{"compound": "Pt2Se5TeTi", "space_group": "No. 8", "method": "r²SCAN+D3(BJ)", "mean atomic volume [Å3/atom]": 23.2}
{"compound": "BiCaO6P", "space_group": "No. 149", "method": "TASK", "CBM effective mass [m_0]": 0.66}
{"compound": "In3Ti4", "space_group": "No. 191", "method": "PBEsol", "resistivity ρ at 300 K [μΩ cm]": 26.2}
{"compound": "LaMoN2", "space_group": "No. 123", "method": "r²SCAN+SOC", "ΔEf [eV atom⁻¹]": -1.17}
{"compound": "AgAu2Cs4Cu", "space_group": "No. 25", "method": "r²SCAN+SOC", "remark": "doubtful: it includes the strain energy of another functional's geometry", "ΔEf [eV atom⁻¹]": -0.08}
{"compound": "gamma-CsPbI3", "space_group": "Pnma", "system": "-2.4% uniaxial strain along [100]", "method": "HSE06", "a-axis length [angstrom]": 10.56, "cell length b [angstrom]": 4.895, "unit-cell parameter c [angstrom]": 18.22, "density [g cm⁻³]": 5.082, "average nearest-neighbor distance [angstrom]": 3.336, "smallest first-neighbour distance of cesium [angstrom]": 3.951, "expt.": "CsPbI3 (Pnma): a = 8.864, b = 12.484, c = 8.578 Å (295 K, diffraction, on the paper's own axes)"}
{"compound": "Na2O4SbY", "space_group": "No. 10", "method": "HSE06", "compression modulus [GPa]": 87}
{"compound": "Ga2N2V5Zr", "space_group": "No. 38", "method": "rev-vdW-DF2", "density of states within about 0.2 eV of the Fermi energy [states/eV per atom]": 0.816}